Formula & Space group & Case & Method & Remark & Hole mass (harmonic mean over directions) [m_e] & lab value \\
\hline
δ-gallium selenide & - & +3% shear deformation between [1-100] and [11-20] & GLLB-SC & - & 0.323 & GaSe (P63mc): hole mass 2.16 m_e (film, 1 layer, in the basal plane, room-temperature ARPES) \\
C10H14O4Pt & P-1 & - & rVV10 & doubtful & 2.328 & - \\